Simulation summary

crystal	space group	system	method	result	measured
MgZn2As2O8	P21/c, monoclinic	-	HSE06	net spin moment 0.00 μB/atom	-
InHg2AgS4	Cm, monoclinic	-	r2SCAN	volume per atom 25.4 Å³ per atom	-
Sn2BaNa	Amm2, orthorhombic	-	r2SCAN+rVV10	formation energy from the elements -0.55 eV/atom	-
TlCdZr2	Cmmm, orthorhombic	-	r2SCAN	ρ_calc 9.47 g/cc; decomposition energy (negative if stable) 6 meV/atom; E_coh 3.81 eV/atom; electronic density of states at the Fermi level N(EF) 0.68 per eV per atom	-
In2Zn3Te6	R3, rhombohedral	-	HSE06	lattice thermal conductivity (LTC) along the highest-LTC direction, HSE06-BTE, 300 K 3.15 W/mK	-
Nd4SbTe3	Cmmm, orthorhombic	-	r2SCAN+rVV10	formation energy from the elements -1.66 eV/atom	-
PtScSr	P4/nmm, tetragonal	-	r2SCAN	mean interband contribution to Im ε between 800 and 2500 nm 21.5; average C_abs/V of a small sphere in water (λ = 700–1350 nm) 6.4 μm² per μm³; average C_abs/V of a small sphere in water (λ = 400–700 nm) 29.5 μm² per μm³	-
WTiN2	P4/mmm, tetragonal	-	r2SCAN, from the Fermi surface	⟨ωp⟩ 8.67 eV	-
Ba5Au4	Cmce	-	r2SCAN	net spin moment 0.00 μB/atom	-
Nb2Te4O13	Pc, monoclinic	-	r2SCAN	volume per atom 15.0 Å³ per atom	Nb2Te4O13 (P-1): volume 14.45 Å³/atom (diffraction)
Ir3Ba2O8	R-3m, rhombohedral	gap: HSE06, wavelength: 248, period: 100, width: 30, height: 150	Meep, on r2SCAN	wire grid polarizer contrast ratio at 248 nm 18.3 dB; wire-grid transmittance T at λ = 248 nm 55 %	-
VY3O6	Cmc21, orthorhombic	-	r2SCAN	volume per atom 13.4 Å³ per atom	-